Computed values

Calculations on 1T-NbS2 (P-3m1) with GFN1-xTB (tight binding) yield a bulk modulus B0 of 80 GPa. Experimentally, NbS2 (3-layer polytype, R3m) has a bulk modulus of 57 GPa (powder X-ray diffraction in a diamond anvil cell to 14 GPa).